AM05 predicts that LiPN2 [I-42d] has a hole conductivity effective mass (directional harmonic mean) of 1.215 mₑ.

In the lab, LaSb (Fm-3m) shows a volume of 33.93 Å³/atom (diffraction). MACE-MPA-0 (machine-learned potential) gives rock-salt LaSb [Fm-3m] a cell volume per atom of 35.3 A^3/atom.